Calculated properties

According to PET-OMAD-S+D3(BJ) (machine-learned potential), caesium silver antimony chloride double perovskite ((110) biaxial strain, ε = -1%) has a strain energy per atom of 0.839 meV/atom and a mean in-plane stress (negative in compression) of -0.482 GPa.
In the lab, TiO (Fm-3m) shows a volume of 9.89 Å³/atom (diffraction). At the GFN1-xTB (tight binding) level, hexagonal titanium(II) oxide (P-6m2, No. 187) shows a volume of 10.3 Å^3/atom.
At the rev-vdW-DF2 level, tetragonal Pb₂BiVO₆ (P4/mmm, No. 123) (at 12 GPa) (remark: not the ground state) shows a total magnetic moment per atom of 0.12 μ_B/atom.
As measured, AlSb (F-43m) has a volume of 28.86 Å³/atom (diffraction). According to MACE-MPA-0 (machine-learned potential), AlSb (F-43m) has a volume of 29.9 Å^3/atom.